DFT results

Q: What does HSE06 hybrid DFT give for Na2In2SiS6 in Cc?
A: The unit-cell parameter a is 12.045 Å, the length of lattice vector b is 7.972 Å, the c-axis length is 12.354 Å and the unit cell parameter beta is 108.09 degrees.

Q: What does DFT-LDA give for NaV2O4 in C2/c?
A: The unit-cell parameter a is 11.716 Å, the length of lattice vector b is 5.502 Å, the c-axis length is 4.793 Å and the unit cell parameter beta is 105.99 degrees.

Task: estimate the r2SCAN meta-GGA result for tetragonal lead(II) titanate.
Answer: unit-cell parameter a 3.842 Å and c-axis length 4.486 Å
When it is measured, a = 3.9 Å (tetragonal perovskite, ceramic, 300 K, powder XRD).

Task: estimate the revTPSS result for KTaO3 in Pm-3m.
Answer: unit-cell parameter a 4.003 Å
In experiments on it, a = 3.989 Å (single crystal).

Task: estimate the rVV10 result for spinel CdCr2O4 in Fd-3m.
Answer: unit-cell parameter a 8.704 Å
Measurements on CdCr2O4 (Fd-3m) find a = 8.6 Å (H1_1 (spinel type), diffraction).

Task: estimate the PBE+D3 result for α-anhydrous beryllium sulfate.
Answer: unit-cell parameter a 4.482 Å and c-axis length 6.957 Å
In experiments on it, a = 4.493, c = 6.894 Å (tetragonal).

Task: estimate the AM05 result for cadmium monoantimonide in Pbca.
Answer: unit-cell parameter a 6.464 Å, length of lattice vector b 8.248 Å and c-axis length 8.590 Å
In the lab, it shows a = 6.47 Å (300 K, on the paper's own axes).

Q: What does LAK give for cubic chromium(III) nitride?
A: The unit-cell parameter a is 4.190 Å.
When CrN (Fm-3m) is measured, a = 4.14 Å (fcc metal lattice, 298 K).

Task: estimate the HSE06+D3 result for RbBa2P5O15 in Pc.
Answer: unit-cell parameter a 8.629 Å, length of lattice vector b 7.261 Å, c-axis length 13.796 Å and unit cell parameter beta 128.36 degrees

Q: What does LAK give for orthorhombic gadolinium ferrite?
A: The unit-cell parameter a is 5.669 Å, the length of lattice vector b is 7.731 Å and the c-axis length is 5.390 Å.
In experiments on GdFeO3 (Pnma), a = 5.598, b = 7.671, c = 5.352 Å (295 K, powder XRD, on the paper's own axes).

Task: estimate the r2SCAN+rVV10 result for rubidium iron molybdate in P-3m1.
Answer: unit-cell parameter a 5.681 Å and c-axis length 7.297 Å
In the lab, it shows a = 5.69, c = 7.48 Å.

Task: estimate the r2SCAN meta-GGA result for FeB-type YNi in Pnma.
Answer: unit-cell parameter a 7.190 Å and length of lattice vector b 4.085 Å
In the lab, it shows a = 7.12 Å (single crystal, single-crystal rotation and Weissenberg X-ray photographs, on the paper's own axes).